{"compound": "FeAu5", "space_group": "C2/m", "method": "EAM (force field)", "Debye characteristic temperature from elastic data [K]": 193.9}
{"compound": "tetragonal Fe5CoNi4", "space_group": "P4/mmm, #123", "method": "PET-OMat-S (machine-learned potential)", "cell volume per atom [Å^3/atom]": 11.2}
{"compound": "ThCr2Si2-type GdIr2Si2", "system": "As_Si defect, 1/10 substitution", "method": "DFT (PBEsol)", "remark": "not the ground state", "average DOS within approximately ±0.4 eV of the Fermi level [states/eV per atom]": 0.404, "near-EF spin polarization [%]": -14.00, "net μ_spin per cell [μ_B]": 35.2, "largest atomic spin magnetic moment [μ_B]": 6.980}
{"compound": "hexagonal Nb4NiInC2(11-20) surface", "space_group": "P-6m2, #187", "system": "6.2 Å thick layer", "method": "r2SCAN+rVV10", "specific surface energy [J/m2]": 2.59}
{"compound": "tetragonal La5AgSn2", "space_group": "I4/mmm, #139", "system": "neutral La_Sn defect, 32-atom simulation cell, with respect to the elemental phases", "method": "PET-MAD-S 1.6 (machine-learned potential)", "E_form [eV]": 2.18}
{"compound": "tetragonal BaZnAl3", "space_group": "I4mm, #107", "system": "Ge_Al defect (5-fold site), 1/15 substitution", "method": "r2SCAN+SOC", "remark": "doubtful: it includes the strain energy of another functional's geometry", "ΔE_sub [eV]": -0.55}
{"compound": "NbRh", "system": "(001)-oriented film, thickness ≈ 11 Å", "method": "DFT (PBEsol)", "average DOS within approximately ±0.2 eV of the Fermi level [states/eV per atom]": 0.815}
{"compound": "tetragonal VRu8", "space_group": "I4/mmm, #139", "method": "HSE06 hybrid DFT", "computed VBM–CBM gap [eV]": 0.00}
{"compound": "orthorhombic ordered TiTa0.5Nb0.5C2", "space_group": "Pmmm, #47", "system": "neutral Nb_Ta defect, 32-atom simulation cell, with respect to the elemental phases", "method": "OFR2", "remark": "doubtful: it includes the strain energy of another functional's geometry", "E_form [eV]": 0.16}
{"compound": "CdO", "space_group": "Fm-3m", "method": "PET-OMat-S (machine-learned potential)", "VRH shear modulus G [GPa]": 42.26, "VRH Young's modulus [GPa]": 113.7, "c11 [GPa]": 174.8, "c12 [GPa]": 96.48, "c44 [GPa]": 44.48, "νH": 0.345}
{"compound": "orthorhombic SrCuO2(1 0 0) surface", "space_group": "Cmcm, #63", "system": "3.6 Å thick layer", "method": "MACE-MPA-0 (machine-learned potential)", "specific surface energy [J/m2]": 0.67}
{"compound": "tetragonal Ca4In2Ga2PN3", "space_group": "I4mm, #107", "method": "r2SCAN meta-GGA", "mass per unit volume [g/cm³]": 4.320, "average nearest-neighbor distance [Å]": 2.184, "a-axis lattice constant [Å]": 5.335, "unit cell dimension c [Å]": 16.27, "mean nearest-neighbor distance dNN(N) [Å]": 1.924, "mean nearest-neighbor distance dNN(P) [Å]": 2.408}
{"compound": "orthorhombic Hf3AlN", "space_group": "Cmcm, #63", "system": "Pb_Al defect, 1/6 substitution", "method": "HSE06 hybrid DFT", "ΔE_sub [eV]": 0.94}
{"compound": "orthorhombic BaZnSn", "space_group": "Cmc21, #36", "method": "DFT (PBEsol)", "cell volume per atom [Å^3/atom]": 30.4, "experimental value": "BaZnSn (P63/mmc): volume = 31.37 Å³/atom (diffraction)"}
{"compound": "orthorhombic CaCuO2(1 1 0) surface", "space_group": "Cmmm, #65", "system": "18.9 Å thick layer", "method": "HISS", "average DOS within approximately ±0.2 eV of the Fermi level [states/eV per atom]": 0.150}
{"compound": "trigonal RuNi3Cu2(11-20) surface", "space_group": "P3m1, #156", "system": "6.3 Å thick layer", "method": "r2SCAN meta-GGA", "average DOS within approximately ±0.2 eV of the Fermi level [states/eV per atom]": 0.894, "near-EF spin polarization [%]": -45.24, "largest atomic spin magnetic moment [μ_B]": 0.984}